DFT results

[SevenNet-l3i5 (machine-learned potential)] Cd₂TiSiO₆ [P4/mmm]: bulk elastic modulus = 208 GPa
[CHGNet 0.3.0 (machine-learned potential)] hafnium(IV) silicate [F-43m], -1% biaxial strain in the (111) plane: V/N = 23.1 Å^3/atom; vs experiment: unstrained HfSiO4 (I41/amd): volume 10.73 Å³/atom (diffraction)
[r2SCAN] magnesium monosulfide [P6₃mc], +2% biaxial strain in the (0001) plane: CBM effective mass = 0.28 m_e
[PBE] NaTa₃O₈ [Pmmn] (remark: doubtful): harmonic average of the effective mass of holes over crystal directions = 2.679 m_e
[PBEsol] Ag₂Cu₃NiSn₂ [Pm], +1% uniaxial strain along [001]: distance from Ag to its farthest first-shell neighbor = 3.102 angstrom, mean lateral strain ε_lat = -0.419 %
[LAK] Ti₂CN [P3m1] (remark: doubtful: it includes the strain energy of another functional's geometry): formation energy from the elements = -1.41 eV/atom
[r2SCAN] Hg2STe [P3m1]: V/N = 30.7 Å^3/atom
[SevenNet-l3i5 (machine-learned potential)] Sn₂ZrTiO₆ [R3m]: V/N = 14.2 Å^3/atom
[SCAN] cubic calcium difluoride: harmonic average of the effective mass of holes over crystal directions = 1.975 m_e
[PET-OMAD-S (machine-learned potential)] ScNi₆AsP₃ [P-6m2], -1.2% uniaxial strain along [0001]: elastic strain energy = 0.956 meV atom⁻¹, uniaxial tensile stress (negative in compression) = -2.280 GPa
[PBEsol] wurtzite indium monophosphide: density = 4.791 g cm⁻³, average nearest-neighbor distance = 2.539 angstrom, unit-cell parameter a = 4.143 angstrom, cell length c = 6.800 angstrom, mean distance d_avg of the 4 nearest atoms from the P site = 2.541 angstrom; vs experiment: InP (P63mc): a = 4.142, c = 6.801 Å (nanostructure, X-ray diffraction); InP (cubic -43m, F-43m): density 4787 kg/m³
[HSE03] AlIn₃O₆ [R3], +1.6% biaxial strain in the (0001) plane: computed direct gap E_g,dir = 2.821 eV
[r2SCAN] HfTiSi₃Ge [Cm]: V/N = 15.6 Å^3/atom
[HSEsol] MnMoN₂ [P-6m2], +1% biaxial strain in the (11-20) plane: net magnetic moment μ = 0.00 Bohr magnetons per atom
[BLYP] Co3Cu2 [P-3m1], +3.6% uniaxial strain along [0001]: computed band gap = 0.00 eV
[PBE0] BaCaTi₂O₆ [Fm-3m]: computed band gap = 4.05 eV
[r2SCAN] Al₂AsSb [R3m]: CBM effective mass = 0.13 m_e
[PBE] B1 yttrium monoarsenide: electronic DOS in a window of about ±0.2 eV centered on the Fermi energy = 0.111 states/eV per atom, G_Hill = 51.25 GPa, Hill-averaged Young's modulus = 125.8 GPa, single-crystal elastic constant C11 = 180.4 GPa, single-crystal elastic constant C12 = 24.95 GPa, single-crystal elastic constant C44 = 38.56 GPa
[PBE] HfZrTiSiO₈ [I-4m2], -0.8% biaxial strain in the (001) plane: lattice strain perpendicular to the (001) planes = 0.554 %
[LDA] WMoS₄, 2D slab, +4% biaxial strain in its plane: computed band gap = 1.05 eV
[PBEsol] Sr₂ZrRuO₆ [I4/m], +1.5% biaxial strain in the (001) plane: electronic DOS in a window of about ±0.2 eV centered on the Fermi energy = 0.272 states/eV per atom, electron spin polarization in an energy window around E_F = -95.49 %, max. atomic spin moment m_s = 1.057 Bohr magnetons, elastic strain energy = 5.608 meV atom⁻¹, average in-plane stress (σ_xx + σ_yy)/2 (tensile > 0) = 4.785 GPa
[PBEsol] GaAl2B2As5 [Imm2], -1% uniaxial strain along [100]: min. optical phonon freq. at Γ (imag. as negative) = 62.93 cm⁻¹
[PBEsol] In₂BSb₃ [Imm2]: min. optical phonon freq. at Γ (imag. as negative) = 32.42 cm⁻¹
[LDA] Sn4S4Te3Se, sheet: unit-cell parameter a = 7.500 angstrom, average nearest-neighbor distance = 2.667 angstrom, distance between the outermost atomic planes = 3.327 angstrom
[HSE03] SrCa₂F₆ [P-3m1]: computed direct gap E_g,dir = 9.184 eV
[PBE] La4N2O3 [Pnnm]: CBM effective mass = 0.71 m_e
[PBE0] Sr₂ZrSnO₆ [I4/m]: computed band gap = 6.58 eV
[PBEsol] ZrTi3Si3Ge [Pm], +0.75% biaxial strain in the (010) plane: computed band gap = 0.00 eV
[PBEsol] NiAs-type MgTe [P63/mmc], +2% biaxial strain in the (10-10) plane: harmonic average of the effective mass of holes over crystal directions = 0.312 m_e, elastic strain energy = 5.424 meV atom⁻¹, average in-plane stress (σ_xx + σ_yy)/2 (tensile > 0) = 1.673 GPa
[PBEsol] TiCr₃O₆ [R3], +2% uniaxial strain along [1-100], other dimensions held: average nearest-neighbor distance = 1.958 angstrom, distance from chromium to the closest atom in its first coordination shell = 1.956 angstrom, distance from Cr to its farthest first-shell neighbor = 2.026 angstrom
[PBE] zinc-blende SnGe: G_Hill = 28.78 GPa, Hill-averaged Young's modulus = 70.51 GPa, single-crystal elastic constant C11 = 70.68 GPa, single-crystal elastic constant C12 = 28.74 GPa, single-crystal elastic constant C44 = 35.59 GPa, ν_VRH = 0.225
[PBE] VNbP₂ [P3m1], at 6 GPa: unit-cell parameter a = 4.097 angstrom, cell length c = 4.798 angstrom, density = 4.899 g cm⁻³, average nearest-neighbor distance = 2.365 angstrom, mean distance d_avg of the 5 nearest atoms from the V site = 2.379 angstrom